{"compound": "Ca2CuO2Cl2", "space_group": "I4/mmm", "method": "PBEsol", "electronic density of states near the Fermi level (within about 0.2 eV) [states/eV per atom]": 0.123}
{"compound": "Al4Te", "space_group": "P42/nmc", "method": "PBE", "electronic density of states near the Fermi level (within about 0.2 eV) [states/eV per atom]": 0.453}
{"compound": "Hf2CSe2", "space_group": "I4/mmm", "system": "cell parameters taken from Hf2CS2", "method": "PBE+D3(BJ)", "remark": "doubtful", "electronic density of states near the Fermi level (within about 0.2 eV) [states/eV per atom]": 0.144}
{"compound": "HfTaZrN3", "space_group": "P3m1", "method": "PBE", "electronic density of states near the Fermi level (within about 0.2 eV) [states/eV per atom]": 0.368}
{"compound": "β-Sn", "method": "WC", "electronic density of states near the Fermi level (within about 0.2 eV) [states/eV per atom]": 0.508, "average Fermi velocity [10⁵ m/s]": 12.29}
{"compound": "CoNiSi2", "space_group": "P21", "system": "+3% [001] uniaxial strain, lateral dimensions fixed", "method": "PBE", "electronic density of states near the Fermi level (within about 0.2 eV) [states/eV per atom]": 0.424, "strain-induced change in total energy [meV/atom]": 8.391, "uniaxial stress (tension positive) [GPa]": 7.882}
{"compound": "Fe3Co2Ni", "space_group": "P-3m1", "method": "vdW-DF2", "electronic density of states near the Fermi level (within about 0.2 eV) [states/eV per atom]": 1.206, "spin polarization around the Fermi energy [%]": -77.27, "maximum local spin moment [Bohr magnetons]": 2.799}
{"compound": "W6AlSi", "space_group": "Pm-3", "method": "LDA", "electronic density of states near the Fermi level (within about 0.2 eV) [states/eV per atom]": 0.460}
{"compound": "TiPtSSe3", "space_group": "P3m1", "method": "PBE+D3(BJ)", "electronic density of states near the Fermi level (within about 0.2 eV) [states/eV per atom]": 0.311}
{"compound": "V2IrNiSi2", "space_group": "R3m", "method": "PBE", "electronic density of states near the Fermi level (within about 0.2 eV) [states/eV per atom]": 0.765, "spin polarization around the Fermi energy [%]": 87.57, "maximum local spin moment [Bohr magnetons]": 0.924}
{"compound": "GaBi", "space_group": "R-3m", "method": "PBE", "electronic density of states near the Fermi level (within about 0.2 eV) [states/eV per atom]": 0.569}
{"compound": "Ge2Ga2Te5", "space_group": "P-3m1", "method": "PBE", "electronic density of states near the Fermi level (within about 0.2 eV) [states/eV per atom]": 0.366}
{"compound": "cubic perovskite CaMoO3", "space_group": "Pm-3m", "system": "at 6 GPa", "method": "PW91", "electronic density of states near the Fermi level (within about 0.2 eV) [states/eV per atom]": 0.353}
{"compound": "L12 Pt3Ga", "space_group": "Pm-3m", "method": "r²SCAN", "electronic density of states near the Fermi level (within about 0.2 eV) [states/eV per atom]": 0.639, "average Fermi velocity [10⁵ m/s]": 3.653}
{"compound": "La2Mn2O3Se2", "space_group": "I4/mmm", "system": "spins ferromagnetic", "experiment": "La2Mn2O3Se2 (I4/mmm): ordered moment 4.147 μB (for Mn, 6 K, neutron powder diffraction)", "method": "TPSS", "electronic density of states near the Fermi level (within about 0.2 eV) [states/eV per atom]": 0.153, "spin polarization around the Fermi energy [%]": 37.93, "maximum local spin moment [Bohr magnetons]": 4.285}
{"compound": "TiNb4CN4", "space_group": "C2/m", "system": "+2% uniaxial strain parallel to [100]", "method": "LDA", "electronic density of states near the Fermi level (within about 0.2 eV) [states/eV per atom]": 0.418, "strain-induced change in total energy [meV/atom]": 4.505, "uniaxial stress (tension positive) [GPa]": 6.797}